Simulation summary

formula  symmetry  system  method  result  experimental value
FeCsF3  C2/m  -  r²SCAN+U  net spin moment 0.40 μ_B/atom  FeCsF3 (6H, P63/mmc): saturation moment per atom 0.262 μB
TaCaSiO5  C2/c  -  r²SCAN  net spin moment 0.00 μ_B/atom  -
Pb2LuTaO6  I4  -  HSE  calculated band gap 3.53 eV  -
CaBa5Si2O10  C2  -  GW (G₀W₀@r²SCAN)  calculated band gap 5.77 eV  -
Fe2WO6  I4/mmm  -  GGA-PBE  V/N 29.9 A^3/atom  Fe2WO6 (Pbcn): volume 10.59 Å³/atom (diffraction)
KRb3S2  P42/mcm  -  r²SCAN+rVV10  net spin moment 0.00 μ_B/atom  -
CoOsS4  P21/c  -  r²SCAN  V/N 14.6 A^3/atom  -
VMnLi2F6  P2/c  -  r²SCAN+U  formation energy -3.03 eV per atom  -
AlNiTiLi  F-43m  -  GGA-PBE  V/N 13.1 A^3/atom  -
KSbS2  C2/c  start: r²SCAN  GW (G₀W₀@r²SCAN)  calculated band gap 2.90 eV  band gap 1.67 eV (polycrystal, 300 K, database entry flagged as not calculated)
(H3O)Rb2(HSO4)(SO4)·H2O  P1  -  r²SCAN  V/N 15.4 A^3/atom  -
CdTlF3  I4/mcm  -  r²SCAN+rVV10  calculated density 7.49 g/cc; ΔE vs. competing phases -3 meV/atom; atomisation energy per atom 3.54 eV per atom  CdTlF3 (perovskite (cubic), Pm-3m): density 7.309 g/cm³ (298 K, X-ray)
SrTlCs2Br5  Cmc21  -  r²SCAN  calculated density 4.19 g/cc; ΔE vs. competing phases 47 meV/atom; atomisation energy per atom 3.22 eV per atom  -
PdF2  P-31m  -  r²SCAN  G 23.9 GPa; Young's modulus (Y) 66 GPa  -
NiLiO2  I41/amd  -  r²SCAN+U+rVV10  calculated minimum direct band gap 0.95 eV  NiLiO2 (R-3m): band gap 0.4 eV (powder)
MnCs3O3  P-1  -  r²SCAN  calculated minimum direct band gap 1.86 eV  -